Calculated properties

M11 run on As1 Ca1 Cd1 Sb1 Sr1 (Cmc21), +1% uniaxial strain along [100] finished: calculated band gap = 5.32 eV
DFT (PBEsol) run on As2 Ga3 N1 (P3m1), at 1.5 GPa finished: calculated band gap = 0.00 eV
PBEsol+DMFT run on In1 Nb3 (Pm-3n) finished: calculated band gap = 0.00 eV; vs experiment: band gap = 0 eV (a metal, no gap)
HSE06 hybrid DFT run on Fe2BiNbO6 (R3) finished: calculated band gap = 2.18 eV
HSE06 hybrid DFT run on Ag2 Cu1 Sn1 (P4/mmm) finished: calculated band gap = 0.00 eV
vdW-DF-cx run on Cd5 Mg2 S7 (R3m) finished: calculated band gap = 1.39 eV
AK13 run on Ag3 F1 Se1 (R3), on the lattice of Ag3SF finished: calculated band gap = 1.16 eV
PBEsol+D3(BJ) run on ordered Cd0.5Hg0.25Zn0.25Te0.75S0.25 (Pmm2) (remark: doubtful: the gap is so narrow that the bands may be crossed or inverted) finished: calculated band gap = 0.11 eV
DFT (PBEsol) run on Cu2 Ga1 La1 (R-3m) finished: calculated band gap = 0.00 eV
WC run on trigonal BaSi2, +1.5% biaxial strain in the (0001) plane finished: calculated band gap = 0.00 eV; vs experiment: unstrained BaSi2 (orthorhombic BaSi2 type, Pnma): band gap = 1.3 eV (300 K, indirect)
HSE06 hybrid DFT run on ordered V2Si0.5Sn0.5C (P-6m2) finished: calculated band gap = 0.00 eV
HSE06 hybrid DFT run on CaScS2 (P63/mmc) finished: calculated band gap = 0.00 eV
PBE0-1/3 run on ordered Co2AsPSe0.5S1.5 (P1) finished: calculated band gap = 3.10 eV
HSE06 hybrid DFT run on ordered Hf2In0.5Ga0.5 (C2/m) finished: calculated band gap = 0.00 eV
PBE0 run on As1 Cs1 Rb2 (Fm-3m), on the lattice of CsK2As finished: calculated band gap = 2.27 eV
HISS run on ordered Ta5Mo0.5W0.5 (P-1) finished: calculated band gap = 0.00 eV
HSEsol run on D1a Ni4W finished: calculated band gap = 0.00 eV
DFT (PBEsol) run on W2AuPd3 (Pmm2) finished: calculated band gap = 0.00 eV
HSE06 hybrid DFT run on Bi2 Sb6 Sn3 (R3m) finished: calculated band gap = 0.00 eV
LAK run on MnNi (P-6m2) (remark: not the ground state; doubtful) finished: calculated band gap = 0.00 eV; vs experiment: MnNi (L1_0, P4/mmm): band gap = 0 eV (a metal, no gap)
HSE06 hybrid DFT run on Ta1 W3 (P4/mmm) finished: calculated band gap = 0.00 eV
BEEF-vdW run on O3 P2 (R3m) finished: calculated band gap = 4.15 eV
r²SCAN+D3(BJ) run on As1 Cl1 Te1 (P3m1) finished: calculated band gap = 1.30 eV
WC run on Au1 In1 Ni1 Pd1 (Pmmm), -1% biaxial strain in the (001) plane finished: calculated band gap = 0.00 eV
DFT (PBEsol) run on C1 Cu1 Nb2 S2 (P3m1), at 7.5 GPa finished: calculated band gap = 0.00 eV
r2SCAN meta-GGA run on Cl6 K1 Mg1 P1 (P312), +3.6% biaxial strain in the (10-10) plane, other dimensions held finished: calculated band gap = 3.48 eV
HSE06 hybrid DFT run on Ir1 Pd3 (I4/mmm) finished: calculated band gap = 0.00 eV
HSE06 hybrid DFT run on Ge3 S1 Se2 Y6 (C2/m), +1.5% biaxial strain in the (001) plane finished: calculated band gap = 0.00 eV
TPSS run on BaCaAu2P2 (P-3m1), on the lattice of BaCaAg2P2 finished: calculated band gap = 0.00 eV
HSE06 hybrid DFT run on As4 Ga3 In4 P3 (R3m), +3% uniaxial strain along [0001] finished: calculated band gap = 0.47 eV
HSE03 run on Cd1 N2 Si1 (R-3m) finished: calculated band gap = 0.00 eV
HSE06 hybrid DFT run on Cd2 S2 Se2 Ti1 (Fmm2) finished: calculated band gap = 2.12 eV